Task: estimate the PET-OMat-S (machine-learned potential) result for B4 ZnO.
Answer: bulk modulus 124 GPa
In the lab, it shows a bulk modulus of 144 GPa (wurtzite (B4), ultrasonic pulse technique).

Task: estimate the PET-OMat-S (machine-learned potential) result for InScN2 (R3m).
Answer: bulk modulus 127 GPa

Task: estimate the GFN1-xTB (tight binding) result for rock-salt TiC (Fm3̄m, No. 225).
Answer: bulk modulus 273 GPa
Measurements on it find a bulk modulus of 247 GPa (initial value from lattice parameter compression, shock-based marker pressure scale, high-pressure X-ray diffraction).

Q: What does GFN1-xTB (tight binding) give for hexagonal diamond Si (P6₃/mmc, No. 194)?
A: The bulk modulus is 83 GPa.
As measured, Si (Fd-3m) has a bulk modulus of 97.83 GPa (single crystal, from single-crystal elastic constants).

Q: What does GGA-PBE give for Al₄P₃As (R3m, No. 160)?
A: The bulk modulus is 79 GPa.

Q: What does PET-MAD-S 1.6 (machine-learned potential) give for AgSrN (P4₂/mmc, No. 131)?
A: The bulk modulus is 74 GPa.

Q: What does PET-OMat-S (machine-learned potential) give for Zn₄Hg₂SeSTe₄ (C2, No. 5)?
A: The bulk modulus is 43 GPa.

Q: What does GGA-PBE give for BeCdSi₂P₄ (I4̄, No. 82)?
A: The bulk modulus is 83 GPa.